At the DFT-LDA level, C6H14N4O6 [P2_1/c, #14] (remark: doubtful) shows a directionally averaged hole effective mass (harmonic mean) of 5.862 m_0. At the DFT (r2SCAN) level, Hg2Mg2SSe3 [P3m1, #156] (cell parameters taken from Mg2Cd2SSe3) shows a bulk modulus K of 55 GPa. According to HSE06+D3, Mo3S4Se2 [Cm, #8] has a calculated VBM–CBM gap of 1.50 eV. According to SCAN, BiScO4 [Cmmm, #65] has a directionally averaged hole effective mass (harmonic mean) of 1.645 m_0 and a median optical transition energy of 6.524 eV. At the DFT (r2SCAN) level, KCdPS4 [I-4] shows a formation energy per atom of -0.74 eV/atom. According to HSE06+D3(BJ), Si6H16O4P2 [P-1, #2] (remark: doubtful: it includes the strain energy of another functional's geometry) has a formation energy per atom of -0.50 eV/atom. According to DFT-LDA, Pb3Cl2Br4 [P-3m1] (on the lattice of Sn3Cl2Br4) has a strong optical absorption onset E_onset at 10 μm⁻¹ of 3.417 eV, a R at 589 nm of 19.91 %, an optical constant n at 589 nm of 2.612, an extinction coefficient k at 589 nm of 0.000, an optical constant n at 193 nm of 1.006 and an extinction coefficient k at 193 nm of 2.042. According to hybrid DFT (HSE06), Ba2CaMoO6 [C2/m] (remark: doubtful: two programs disagree under PBEsol) has a directionally averaged hole effective mass (harmonic mean) of 3.794 m_0. In experiments on PdTe (P63/mmc), the formation enthalpy is -0.2 eV/atom (298 K). At the r2SCAN-L level, palladium monotelluride [P6_3mc, #186] shows a formation energy per atom of -0.12 eV/atom. At the DFT (r2SCAN) level, MgLa3O [Pm-3m] shows a cell volume per atom of 26.9 A^3/atom. According to GAM, GaTlSSe [P6_3mc, #186] (+3.6% [11-20] uniaxial strain, lateral dimensions fixed) has a calculated VBM–CBM gap of 0.37 eV. At the DFT (PBEsol) level, HfCuSn [P-62m] shows a ΔE relative to P63mc of 61.55 meV per atom. Measurements on InBi (P4/nmm) find a volume of 29.88 Å³/atom (diffraction). According to DFT (PBEsol), indium bismuthide [P4_2/mnm, #136] has a cell volume per atom of 40.1 A^3/atom. At the DFT (r2SCAN) level, TiCdBaSe4 [P2_1/m, #11] (+1% (100) biaxial strain) shows a directionally averaged hole effective mass (harmonic mean) of 1.137 m_0, an E_strained − E_unstrained of 0.554 meV per atom and a mean biaxial stress (tension positive) of 0.349 GPa. At the DFT-LDA level, krypton [P6_3/mmc, #194] (+1% [1-100] uniaxial strain) shows a lowest zone-center optical phonon frequency (negative if imaginary) of 29.91 cm-1. At the DFT (PBEsol) level, Ru6SiSb [P4/mmm, #123] shows a density of states N(E) averaged over approximately E_F ± 0.2 eV of 1.489 states/eV per atom and a maximum atom-resolved spin moment of 0.007 μ_B. At the SCAN+rVV10 level, NiPdPt2Co2 [P4mm, #99] shows a net magnetization of 1.01 Bohr magnetons per atom. At the MACE-MPA-0 (machine-learned potential) level, thallium nitrite [P3_121, #152] (+2.4% (0001) biaxial strain) shows an E_strained − E_unstrained of 1.545 meV per atom and a mean biaxial stress (tension positive) of 0.542 GPa. At the DFT (r2SCAN) level, AlGa4As3Sb2 [Imm2, #44] (-0.75% (100) biaxial strain) shows an E_strained − E_unstrained of 1.307 meV per atom and a mean biaxial stress (tension positive) of -1.071 GPa. At the MACE-MPA-0 (machine-learned potential) level, In2AuTi [P4/mmm, #123] (remark: without LO-TO splitting) shows a maximum zone-center phonon frequency (no LO-TO splitting) of 178 cm-1. According to PET-OMat-S (machine-learned potential), Ce3GeN [Pm-3m, #221] has a cell volume per atom of 22.2 A^3/atom. At the PET-MAD-S 1.6 (machine-learned potential) level, AgYTeSe [P2/m, #10] shows an arithmetic mean of the Voigt and Reuss shear moduli of 16.86 GPa, a Young's modulus (Voigt–Reuss–Hill average) of 45.20 GPa, a Poisson's ratio (Voigt–Reuss–Hill average) of 0.341, a longitudinal acoustic velocity (polycrystalline average) of 3.349 km s⁻¹, a polycrystalline transverse sound velocity of 1.647 km s⁻¹ and a Debye temperature derived from elastic moduli of 183.7 K. At the MS1 level, Co5Zr4Mg [P4/mmm, #123] (remark: doubtful) shows a net magnetization of 0.45 Bohr magnetons per atom. At the HSE06+D3(BJ) level, C10H10F6IN2P [C2/m] shows a calculated VBM–CBM gap of 4.70 eV. According to LAK, SnGeSe2 [R-3m, #166] (+2% [11-20] uniaxial strain) has a calculated VBM–CBM gap of 0.00 eV. At the PET-OMAD-S (machine-learned potential) level, WNbZr [Imma, #74] shows a bulk modulus K of 165 GPa. At the DFT (PBEsol) level, Pd6CrY [P4/mmm, #123] (remark: not the ground state) shows a calculated VBM–CBM gap of 0.00 eV. Experimentally, C11H12FIN4O3 (P1) at ambient pressure has a volume of 10.30 Å³/atom (293 K, diffraction). According to MACE-MPA-0+D3(BJ) (machine-learned potential), C11H12FIN4O3 [P1, #1] (under an applied pressure of 1 GPa) has a cell volume per atom of 10.3 A^3/atom. At the DFT-LDA level, β-oxygen [R-3m, #166] (+2% (0001) biaxial strain) shows an average electron effective mass of 2.64 m_0. At the SevenNet-l3i5 (machine-learned potential) level, Hg5Ta [P4/mmm, #123] (remark: doubtful: it relaxed to a cell whose proportions differ from the given one's by over 8%; without LO-TO splitting) shows a maximum zone-center phonon frequency (no LO-TO splitting) of 116 cm-1. According to DFT (PBEsol), ZnPt2Sc [Fm-3m, #225] has a formation energy per atom of -0.90 eV/atom. According to DFT (r2SCAN), V2PtPdGa2 [P-6m2] (remark: not the ground state; doubtful) has a ρ_calc of 10.52 g/cm³, a ⟨d_NN⟩ of 2.467 angstrom, a cell length a of 4.352 angstrom, a lattice parameter c of 5.226 angstrom and an avg. NN distance at the V site (14 neighbors) of 2.802 angstrom.